1. LiRhIn₂ (Fm-3m): LDA density of states within about 0.2 eV of the Fermi level 0.361 states/eV per atom, mean Fermi velocity 9.151 10⁵ m/s, shear modulus (Hill average) 43.48 GPa, Young's modulus (Hill average) 115.6 GPa, elastic constant C11 137.8 GPa, elastic constant C12 100.9 GPa
2. MgZnO₂ (Ima2), +1.5% [010] uniaxial strain: vdW-DF-C09 mean electron mass 0.25 electron masses
3. rock-salt PbTe (Fm-3m): MS2 shear modulus (Hill average) 27.50 GPa, Young's modulus (Hill average) 68.18 GPa, elastic constant C11 125.2 GPa, elastic constant C12 2.89 GPa, elastic constant C44 15.04 GPa, Poisson's ratio (Hill average) 0.240 [observed: shear modulus 22.6 GPa, Young's modulus 56.9 GPa, C11 107.95 GPa (single crystal, 303.2 K), C12 7.7 GPa (altaite, 298 K), C44 13.43 GPa (altaite, 298 K), Poisson's ratio 0.256 (isotropic average of measured elastic constants)]
4. GeHfO4 (F-43m): MACE-MPA-0 (machine-learned potential) energy of formation -2.61 eV per atom
5. PNbO₄ (Cmcm): r2SCAN+D3(BJ)-ATM lowest optical phonon at the zone centre (negative if imaginary) -318.7 cm⁻¹
6. Ag3Cu3Sn2 (Pmm2), -0.5% biaxial strain in the (100) plane: PBEsol longest distance from Sn to its first shell of neighbours 2.985 Å, strain normal to the (100) plane 0.567 %
7. GaAl2B3N6 (Amm2), at 3 GPa: HSE06@PBE calculated smallest direct gap 3.407 eV
8. orthorhombic perovskite BaTiO₃, under biaxial strain of +1.5% in the (001) plane: GW (G₀W₀@PBE) calculated smallest direct gap 4.463 eV [observed: unstrained BaTiO3 (tetragonal, P4mm): smallest direct gap 3.13 eV (single crystal, 298 K, from k^2 extrapolation, optical absorption edge)]
9. SiSn (Pmma), under biaxial strain of -2.4% in the (100) plane: GFN1-xTB (tight binding) volume 26.2 Å³ per atom
10. tetragonal WSi₂, -1% [100] uniaxial strain: PBEsol volume 13.3 Å³ per atom [observed: unstrained WSi2 (I4/mmm): volume 13.48 Å³/atom (diffraction)]
11. ScTaO4 (Cmmm): GW (G₀W₀@PBE) calculated smallest direct gap 4.053 eV
12. GaAlWO₆ (P-42₁m), under biaxial strain of +1% in the (001) plane: PBE strain normal to the (001) plane -0.576 %
13. Hg₄SeTe₃ (P3m1), at the lattice parameters of Cd₄SeTe₃: HSEsol calculated band gap 0.00 eV
14. AlNO₄ (P3₁21): PBE density 2.836 g/cm³, mean distance to the nearest neighbour 1.449 Å, lattice constant a 4.490 Å, lattice constant c 10.56 Å, mean distance from the N site to its 4 nearest neighbours 1.381 Å
15. rhombohedral graphite (C): rev-vdW-DF2 lowest optical phonon at the zone centre (negative if imaginary) 854.8 cm⁻¹
16. Sn4C3Ge (P-4m2): r²SCAN density 6.446 g/cm³, mean distance to the nearest neighbour 2.270 Å, lattice constant a 3.752 Å, lattice constant c 10.68 Å, mean distance from the Sn site to its first shell of neighbours 2.233 Å